Computed values

In the lab, TiO2 (Pbcn) shows an optical gap of 3.18 eV (nanostructure, roughly, taken as an indirect gap, at an unstated temperature, by EELS and diffuse reflectance, on a nanocrystalline powder). We ran DFT (r2SCAN) on TiO2-II in Pbcn (+5.4% shear strain between [001] and [100]) and found that its calculated energy band gap is 2.98 eV.